First-principles data

formula	symmetry	case	observed	method	remark	result
InGaSe<sub>2</sub>	R3m	P replacing Se (PSe) (next to 3 In), 1 out of 14	-	PET-MAD-S 1.6+D3(BJ) (machine-learned potential)	-	substitution energy 1.60 eV
tetragonal LiInO<sub>2</sub>	-	neutral Li vacancy defect (VLi), biaxially strained by +1.2% in the (001) plane, cell of 32 atoms	-	PBEsol	-	mean outward shift of the defect site's first shell of neighbours 0.119 Å; largest shift of a host atom 0.147 Å
Be<sub>2</sub>YTaSi<sub>2</sub>	P-3m1	La replacing Y (LaY), 1 out of 4	-	PBEsol	-	density of states within about 0.4 eV of the Fermi level 0.228 states/eV per atom
rock-salt TiN	-	(001) surface plane, 8.4 Å slab	-	MACE-MPA-0 (machine-learned potential)	-	surface energy 1.22 J/m²
HfSeTe	P3m1	sheet, 2 layers	-	PW91	-	theoretical band gap 0.00 eV
TiAu<sub>3</sub>	I4/mmm	-	-	PBE	-	volume 17.3 Å³ per atom
In	Im-3m	(110) surface plane, 10.8 Å slab	In (phase not stated): work function 4.12 eV (polycrystal or average over low-index faces)	PBE	-	work function 3.74 eV
HfSiC2	R3m	(11-20) surface, 8.3 Å film	-	MACE-MPA-0+D3(BJ) (machine-learned potential)	-	surface energy 1.33 J/m²
MgZnTe<sub>2</sub>	R3m	neutral Zn vacancy defect (VZn) (site 1 of 2), 32-atom cell, chemical potentials of the pure elements	-	optB88-vdW	doubtful: it includes the strain energy of another functional's geometry	formation energy 2.37 eV
Fe<sub>2</sub>CoNiB<sub>2</sub>	Fmm2	-	-	r2SCAN	-	theoretical band gap 0.00 eV
Ti2NCl	P-6m2	-	-	LDA	-	density of states within about 0.2 eV of the Fermi level 0.498 states/eV per atom; mean Fermi velocity 2.733 10⁵ m/s
MgGa<sub>2</sub>GeN<sub>4</sub>	Pmm2	Bi replacing Ge (BiGe), at a (001) biaxial strain of +2% (ordered structure's axes), site fraction 1/4	-	PET-OMat-S+D3(BJ) (machine-learned potential)	-	substitution energy 3.47 eV
zinc-blende BP	F-43m	(110) surface plane, 4.8 Å slab	bulk BP (F-43m): band gap 2.0 eV (298 K)	PBE+D3(BJ)	-	theoretical band gap 0.00 eV
Rb2Se3	Cmc21	(110) surface, 18.7 Å film	-	PBEsol	-	electron affinity 3.16 eV
MgZn<sub>2</sub>Se<sub>3</sub>	Imm2	(010) surface plane, 12.2 Å slab	-	TPSS	doubtful: it includes the strain energy of another functional's geometry	surface energy 0.30 J/m²
HfZr<sub>3</sub>O<sub>8</sub>	Pmm2	neutral O vacancy defect (VO) (site 6 of 6), 24-atom cell, chemical potentials of the pure elements	-	r2SCAN	-	formation energy 6.32 eV
Nb<sub>6</sub>PbSn	Pm-3	neutral Nb on the Sn site (NbSn), 32-atom cell, chemical potentials of the pure elements	-	PET-OMat-S (machine-learned potential)	-	formation energy 0.71 eV
marcasite-type OsP<sub>2</sub>	Pnnm	(010) surface plane, 17.7 Å slab	-	r2SCAN	-	electron affinity 4.87 eV
Sn<sub>4</sub>Ge<sub>3</sub>Si<sub>5</sub>	Cm	neutral Ge vacancy defect (VGe) (next to 3 Si and 1 Sn), supercell size: 36 atoms	-	PBE0	-	largest spin moment on one atom 0.002 μB
HfTi<sub>4</sub>N<sub>5</sub>	R-3m	O replacing N (ON) (site 2 of 3), 1 out of 20	-	SevenNet-0 (machine-learned potential)	-	substitution energy -1.32 eV
CrPt3Se8	P2/m	sheet, 2 layers	-	HSE06	-	net magnetic moment 0.22 μB per atom
In<sub>2</sub>CS	R3m	(11-20) surface plane, 11.5 Å slab	-	r2SCAN	-	electron affinity 4.33 eV
LiGaS<sub>2</sub>	P3m1	(11-20) surface plane, 3.8 Å slab	LiGaS2 (Pna21): optical gap 4.02 eV (at 80 K, from a Tauc plot of absorption, on a single crystal)	PBEsol	-	theoretical smallest direct gap 3.173 eV
CrTaO<sub>4</sub>	Cmmm	-	-	PBEsol	-	lattice constant a 6.448 Å; lattice constant b 6.555 Å; lattice constant c 3.039 Å; density 7.678 g/cm³; mean distance to the nearest neighbour 1.974 Å; shortest distance between two atoms 1.970 Å